Task: estimate the DFT (r2SCAN) result for TiSn3S8 (R-3m) (+2% uniaxial strain along [1-100], other dimensions held).
Answer: energy relative to the unstrained cell 2.155 meV/atom and uniaxial stress, positive in tension 1.630 GPa

Task: estimate the DFT (PBEsol) result for NiAl (R-3m) (+0.8% uniaxial strain along [1-100]).
Answer: density of states within about 0.2 eV of the Fermi level 0.391 states/eV per atom, mean Fermi velocity 6.440 10⁵ m/s, energy relative to the unstrained cell 0.286 meV/atom and uniaxial stress, positive in tension 1.177 GPa

Q: What does DFT (PBE) give for Ga2NAs (P-4m2) (+2.25% shear strain between [001] and [110])?
A: The energy relative to the unstrained cell is 1.767 meV/atom and the shear stress is 1.479 GPa.

Q: What does DFT (r2SCAN) give for YZrS2 (R-3m)?
A: The density of states within about 0.2 eV of the Fermi level is 0.452 states/eV per atom and the mean Fermi velocity is 7.509 10⁵ m/s.

Q: What does DFT (PBE) give for CuZn2ScSe4 (I-42m) (-3% biaxial strain in the (001) plane)?
A: The lattice constant a is 5.550 Å, the lattice constant c is 12.24 Å, the density is 4.890 g/cm³, the mean distance to the nearest neighbour is 2.466 Å, the shortest distance from Zn to its first shell of neighbours is 2.469 Å and the longest distance from Zn to its first shell of neighbours is 2.469 Å.

Task: estimate the DFT (PBEsol) result for MnAl2Te4 (Fmm2) (-2.4% biaxial strain in the (001) plane, other dimensions held) (remark: doubtful: the gap is so narrow that the bands may be inverted).
Answer: electron effective mass 0.65 m_e

Task: estimate the DFT (PBEsol) result for V3BiSb (R-3m) (-0.5% biaxial strain in the (0001) plane).
Answer: volume 18 Å³/atom

As measured, ZrTiSe4 (P2/m) at ambient pressure has a volume of 23.13 Å³/atom (diffraction).
Q: What does DFT (PBEsol) give for ZrTiSe4 (P-4m2) (at 0.5 GPa)?
A: The volume is 22 Å³/atom.